## ZrFeSb (F-43m)
r2SCAN meta-GGA results
shear modulus: 71 GPa
Young's modulus E: 176 GPa

## La2WO5(O2) (Pbca)
r²SCAN+rVV10 results
ΔE_f: -2.97 eV per atom

## MgPtMoO6 (P321)
the learned potential PET-MAD, at its own relaxed structure and not DFT's results
volume V after geometry optimisation with a machine-learned force field: 10.45 Å³ per atom
MLFF-predicted E_form after MLFF relaxation: -1.738 eV per atom
energy relative to competing phases from a machine-learning potential at its own optimized geometries: 125 meV per atom

## MnCuZnP2 (Pm)
r²SCAN+rVV10 results
largest atomic magnetic moment: 3.83 μB
saturation magnetisation μ_0M_s: 0.00 T
absolute spin polarisation at the Fermi level: 0.00 %
ferromagnetic stabilization energy relative to the lowest competing magnetic order: -86 meV per magnetic atom

## YSn4Ta3O13 (P1)
r2SCAN meta-GGA results
ρ_calc: 6.94 g/cm³

## Rh2O3(II)-type Fe2O3
r2SCAN meta-GGA results
largest atomic magnetic moment: 3.72 μB
saturation magnetisation μ_0M_s: 0.00 T
ferromagnetic stabilization energy relative to the lowest competing magnetic order: -346 meV per magnetic atom
lab value: Fe2O3 (α, R-3c): ordered moment = 4.9 μB (for Fe); Fe2O3 (γ): saturation magnetisation = 0.503 T

## ZnGa2SiN4 (I-42m)
r2SCAN meta-GGA results
V/N: 10.8 Å³ per atom

## La6Gd2O11 (P-3m1)
r2SCAN meta-GGA results
largest atomic magnetic moment: 6.90 μB
saturation magnetisation μ_0M_s: 0.00 T
ferromagnetic stabilization energy relative to the lowest competing magnetic order: -33 meV per magnetic atom

## YAg3PdO4 (Pnma)
HSE06 hybrid DFT results
ΔE_f: -1.15 eV per atom

## bromargyrite (AgBr)
AFQMC on cohesion (with the RPA's size correction) results
E_coh (AFQMC): 2.64 eV per atom
proportion of the cohesion energy arising from correlation effects: 43 %
lab value: cohesive energy = 477 kJ/mol (heats of formation)

## Ba4MnFeWSbO12 (P4_2mc)
r2SCAN meta-GGA results
largest atomic magnetic moment: 4.02 μB
saturation magnetisation μ_0M_s: 0.00 T
ferromagnetic stabilization energy relative to the lowest competing magnetic order: -135 meV per magnetic atom

## Mo2Si2O7 (C2/m)
r²SCANh results
ΔE_f: -2.41 eV per atom

## CoNi8Si2 (Immm)
r2SCAN meta-GGA results
shear modulus: 82 GPa
Young's modulus E: 218 GPa

## Sc2Mn5 (C2)
r2SCAN meta-GGA results
ρ_calc: 5.16 g/cm³
ΔE vs. competing phases: 13 meV per atom
atomisation energy per atom: 3.57 eV per atom
total density of states (TDOS) at E_F: 0.66 per eV per atom

## MoF4 (P6_3/m)
r²SCAN+U+rVV10 results
magnetic moment per atom: 0.00 μB/atom

## La3MoO6 (C2/m)
r2SCAN meta-GGA results
V/N: 17.0 Å³ per atom

## Fe3Co4 (I4/mmm), (001) surface
r2SCAN meta-GGA results
vacuum work function: 4.04 eV

## Gd3InO6(21-34) (R-3)
r2SCAN meta-GGA results
ionization potential: 4.67 eV

## Ta4N (P2/m)
r2SCAN meta-GGA results
magnetic moment per atom: 0.00 μB/atom

## LaMn2Si2 (I4/mmm)
r2SCAN meta-GGA results
ρ_calc: 5.48 g/cm³
ΔE vs. competing phases: -79 meV per atom
atomisation energy per atom: 4.58 eV per atom
total density of states (TDOS) at E_F: 0.58 per eV per atom

## Be4SiN4 (P-43m)
HSE06 hybrid DFT results
computed band-gap energy: 4.46 eV

## Ge2TcO6 (Pnnm)
HSE06 hybrid DFT results
ΔE_f: -1.64 eV per atom

## fcc Fe
r2SCAN meta-GGA results
V/N: 12.1 Å³ per atom
lab value: volume = 11.58 Å³/atom (diffraction)

## InSe (R-3)
r²SCAN+rVV10 results
V/N: 35.0 Å³ per atom

## Y2O3 (P4_2/mcm)
r2SCAN meta-GGA results
magnetic moment per atom: 0.00 μB/atom

## ScVAsSe2 (R-3m)
r²SCAN+rVV10 results
largest atomic magnetic moment: 2.12 μB
saturation magnetisation μ_0M_s: 0.00 T
absolute spin polarisation at the Fermi level: 0.00 %
ferromagnetic stabilization energy relative to the lowest competing magnetic order: -58 meV per magnetic atom

## Mo3PN4 (P-42c)
r²SCAN+rVV10 results
V/N: 11.1 Å³ per atom

## Fe2GaVO6 (R3)
r²SCAN+U results
largest atomic magnetic moment: 3.94 μB
saturation magnetisation μ_0M_s: 0.93 T
ferromagnetic stabilization energy relative to the lowest competing magnetic order: -118 meV per magnetic atom

## Hf2Si3Bi2 (P-1)
r²SCAN+rVV10 results
ΔE_f: -0.42 eV per atom

## Ni3PdH (Pm-3m)
GGA-PBEsol results
ρ_calc: 9.85 g/cm³
total density of states (TDOS) at E_F: 1.61 per eV per atom

## Hf2ZrNi9(0001) (P-3m1), spin polarization neglected
GGA-PBEsol results
vacuum work function: 4.74 eV

## Zn4SbSe2Br (I-42m)
r2SCAN meta-GGA results
V/N: 25.4 Å³ per atom